Simulation summary

formula  symmetry  case  theory  remark  result  experiment
L12 Fe3Pd  Pm-3m  -  EAM (force field)  -  volume 12.7 Å³ per atom  volume = 13.91 Å³/atom (diffraction)
monoclinic Hf1 O8 Si1 Ti2  P2/m, #10  -  SevenNet-l3i5 (machine-learned potential)  without LO-TO splitting  highest zone-center phonon frequency 815 cm⁻¹  -
tetragonal Ag1 Au1 In8 Ni2  P422, #89  -  PET-OMat-S (machine-learned potential)  -  elastic constant C44 6.84 GPa; Poisson's ratio (Hill average) 0.402; longitudinal speed of sound in a polycrystal 3.071 km/s; transverse speed of sound in a polycrystal 1.245 km/s; elastic Debye temperature 152.6 K  -
trigonal Al1 As1 Ga1 Sb1  P3m1, #156  -2% (0001) biaxial strain  PBE+D3(BJ)  -  theoretical smallest direct gap 0.379 eV  -
rhombohedral Ce2 O6 Pb1 Sn1  R3, #146  -  MACE-MPA-0+D3(BJ) (machine-learned potential)  -  volume 16.6 Å³ per atom  -
AgCu5Sn2  Pm  +1% biaxial strain in the (001) plane  DFT (LDA)  -  lattice constant a 4.877 Å; lattice constant b 4.325 Å; lattice constant c 5.407 Å; density 9.656 g/cm³; mean distance to the nearest neighbour 2.596 Å; shortest distance from Sn to its first shell of neighbours 2.645 Å  -
orthorhombic Ni1 Rb2 Te2  Immm, #71  under uniaxial strain of +1% in the [010] direction  MACE-MPA-0 (machine-learned potential)  -  energy relative to the unstrained cell 0.271 meV/atom; uniaxial stress, positive in tension 0.249 GPa  -
monoclinic Ge1 N4 Sn2  P2_1/m, #11  +3% (001) biaxial strain  DFT-PBE  -  energy relative to the unstrained cell 15.54 meV/atom; mean in-plane stress, positive in tension 5.329 GPa  -
tetragonal In1 N4 Sc2 Y1  P4mm, #99  -1.5% (001) biaxial strain  DFT-r2SCAN  -  lowest optical phonon at the zone centre (negative if imaginary) 113.3 cm⁻¹  -
trigonal As1 In2 Sb1  P3m1, #156  -  AM05  -  volume 31.6 Å³ per atom  -
hexagonal Mo1 Sn2  P6_222, #180  -  DFT-PBE  without LO-TO splitting  highest zone-center phonon frequency 205 cm⁻¹  -
cubic Sn1 Ti3  Pm-3m, #221  under uniaxial strain of -0.75% in the [001] direction  SCAN  -  theoretical band gap 0.00 eV  -
GeSi2N4  Pm  +0.5% biaxial strain in the (100) plane  GFN1-xTB (tight binding)  -  volume 11.9 Å³ per atom  -
trigonal Gd1 La3 O6  P3m1, #156  -  MACE-MPA-0 (machine-learned potential)  -  shear modulus (Hill average) 25.87 GPa; Young's modulus (Hill average) 72.09 GPa; elastic constant C11 187.5 GPa; elastic constant C12 120.5 GPa; elastic constant C13 75.53 GPa; elastic constant C33 133.7 GPa  -
orthorhombic Ba1 O6 Pb1 Ti2  Amm2, #38  -  MACE-MPA-0 (machine-learned potential)  -  volume 13.3 Å³ per atom  -
R-phase BiFeO3  -  at 5 gigapascals  DFT-PBEsol  -  theoretical band gap 0.67 eV  -
tetragonal Nb1 O6 Sb1 Sr2  P4/mmm, #123  -  DFT-PBE  without LO-TO splitting  highest zone-center phonon frequency 645 cm⁻¹  -
Si2GeSn  P-4m2  -2.4% biaxial strain in the (001) plane  DFT (LDA)  -  lowest optical phonon at the zone centre (negative if imaginary) 70.28 cm⁻¹  -
ScAlN2  R-3m  -  DFT (LDA)  -  mean electron effective mass 0.32 electron masses  -
WMoAl10  P312  -  DFT-r2SCAN  -  volume 15.1 Å³ per atom  -
TlScSe2  R-3m  -  DFT-r2SCAN  -  hole mass (harmonic mean over directions) 0.258 m_e; melting point 1365 K  -
rhombohedral Al2 C1 S1  R3m, #160  -  HSE06@PBE  -  theoretical smallest direct gap 2.782 eV  -
monoclinic Nb1 O8 Ti2 W1  P2/m, #10  -  DFT-PBEsol  -  density of states within about 0.4 eV of the Fermi level 0.489 states/eV per atom  -
rhombohedral GeTe  -  at 4 gigapascals  DFT-r2SCAN  -  volume 25.2 Å³ per atom  GeTe (Fm-3m) at ambient pressure: volume = 26.81 Å³/atom (diffraction)